First-principles data

Ba4Ca2HfO8 (I4/mmm) by DFT-LDA (remark: doubtful: the cell and its end members may not have kept one structure) => mixing enthalpy with respect to Fm3̄m Ba₆HfO₈ and Fm3̄m Ca₆HfO₈ 126.3 meV/atom
Ta₂Rh (I4/mcm, tetragonal) by SCAN => electronic density of states near the Fermi level (within about 0.2 eV) 0.762 states/eV per atom
Mg₃Pb₄S₇ (R3̄m, rhombohedral), +2.25% [0001] uniaxial strain by DFT (PBEsol) => lowest optical phonon frequency at Γ (imaginary shown as negative) 30.81 cm-1
D03 Fe₃Ge, +1% biaxial strain parallel to (110) by DFT-LDA => electronic density of states near the Fermi level (within about 0.2 eV) 0.870 states/eV per atom, average band velocity magnitude at E_F 2.506 10⁵ m/s, spin polarization near the Fermi level -23.44 %, largest atomic spin magnetic moment 2.520 μB; vs experiment: unstrained Fe3Ge (Pm-3m): ordered moment = 2.2 μB (for Fe, magnetization and Mossbauer spectroscopy)
MoW3Te8 (P-6m2) by r2SCAN+rVV10 => theoretical density 8.159 g/cc, mean distance to the closest neighbouring atom 2.721 Å, cell parameter a 7.073 Å, c-axis lattice parameter 7.838 Å, avg. distance from Mo to its 6 NNs 2.720 Å, avg. distance from W to its 6 NNs 2.721 Å
Cs₂GeP₂ (Ibam, orthorhombic), -3.6% biaxial strain parallel to (100) by PET-MAD-S 1.6 (machine-learned potential) => strain energy 16.12 meV/atom, average in-plane normal stress (+ tensile, − compressive) -2.157 GPa
ordered Ba₀.₅Sr₀.₅Pb₂Te₃ (C2/m, monoclinic), -1.2% [010] uniaxial strain by hybrid DFT (HSE06) => calculated minimum vertical band gap 1.842 eV
Cd7S2Se2Te3 (R3m), on the lattice of Hg7S2Se2Te3 by DFT (PBEsol) (remark: without LO-TO splitting) => highest phonon wavenumber at q = 0 (without LO–TO splitting) 265 cm-1
CaLa₂Se₃ (P3̄m1, trigonal) by DFT (PBEsol) (remark: without LO-TO splitting) => highest phonon wavenumber at q = 0 (without LO–TO splitting) 197 cm-1
RuPdZnGa (Pmmm) by hybrid DFT (HSE06) (remark: doubtful: it includes the strain energy of another functional's geometry) => enthalpy of formation -0.57 eV per atom
ordered In₀.₇₅Al₀.₂₅As₀.₇₅Sb₀.₂₅ (R3m, rhombohedral) by MACE-MPA-0 (machine-learned potential) => stiffness matrix element C44 18.00 GPa, ν (Hill average) 0.318, calculated Vickers hardness (empirical relation) 3.129 GPa, polycrystalline P-wave velocity 3.930 km/s, transverse elastic wave velocity in the polycrystal 2.029 km/s, Debye temperature from elastic constants 218.6 K
BaCa (P-3m1) by DFT (r2SCAN) => ρλ along the c-axis 30.49 10⁻¹⁶ Ω m²